Calculated properties

| crystal | space group | method | result | measured |
|---|---|---|---|---|
| zinc-blende InN | - | r²SCAN+rVV10 | volume per atom 15.5 Å^3/atom | InN (P63mc): volume 15.39 Å³/atom (diffraction) |
| orthorhombic Sr3W2O3N4 | Fmm2, No. 42 | HSE06 hybrid DFT | calculated electronic band gap 1.74 eV | - |
| tetragonal Pa3Ge2 | P4/mbm, No. 127 | r2SCAN meta-GGA | volume per atom 22.8 Å^3/atom | - |
| tetragonal Ba3PtS2(110) surface | I4/mmm, No. 139 | r2SCAN meta-GGA | ionization potential (IP) 4.27 eV | - |